| compound | symmetry | case | functional | result | experimental value |
|---|---|---|---|---|---|
| TiWRh3Co3 | P-4m2 | neutral Rh-on-Ti antisite, 32-atom cell | BEEF-vdW | mean density of states in a window of roughly ±0.4 eV centred on E_F 1.065 states/eV per atom | - |
| Co₂Ni₅RuGe₂Si₆ | P1 | - | r2SCAN meta-GGA | mean density of states in a window of roughly ±0.4 eV centred on E_F 0.347 states/eV per atom; mixing energy relative to CoNi₃GeSi₃ and CoRu₃GeSi₃ in the R3 structure -17.48 meV per atom | - |
| LaAl2Ge2 | P-3m1 | Cd substituting for Al, 1 in 12 | r2SCAN meta-GGA | mean density of states in a window of roughly ±0.4 eV centred on E_F 0.333 states/eV per atom | - |
| TaW₃S₄Se₄ | Cm | Cl replacing Se (Cl_Se) (site 4 of 4), substitution level 1/8 | rVV10 | mean density of states in a window of roughly ±0.4 eV centred on E_F 0.198 states/eV per atom | - |
| FeAl | Pm-3m | - | r²SCAN+rVV10 | mean density of states in a window of roughly ±0.4 eV centred on E_F 1.026 states/eV per atom; degree of spin polarisation around E_F -79.18 %; largest atomic spin magnetic moment 0.870 Bohr magnetons | ordered moment 0 μB (for Fe) |
| Sn₄GeSi₃ | R3m | In replacing Sn (In_Sn) (site 1 of 4), substitution level 1/16 | DFT (PBEsol) | mean density of states in a window of roughly ±0.4 eV centred on E_F 0.222 states/eV per atom | - |
| Ca₂Zn₃Ge | Pmc2₁ | - | DFT-LDA | mean density of states in a window of roughly ±0.4 eV centred on E_F 0.372 states/eV per atom | - |
| SrCu₂Al₃ | Cmcm | - | r²SCAN+SOC | mean density of states in a window of roughly ±0.4 eV centred on E_F 0.217 states/eV per atom | - |